Calculations on lithium manganese oxide (Li₆MnO₅) (I4mm) with PBE+U yield a highest spin moment of any atom of 3.050 μ_B.
With PET-MAD-S 1.6 (machine-learned potential), we obtain for the Ta-Mo compound TaMo₅ (P2/m) a cell volume per atom of 16.1 A^3/atom.
With r²SCAN, we obtain for β-AlCo a bulk elastic modulus of 200 GPa. Measurements on it find a bulk modulus of 162 GPa.
Calculations on a 2D form of Ga₆TeSe₃S₂ with GGA-PBE yield a computed band-gap energy of 1.81 eV.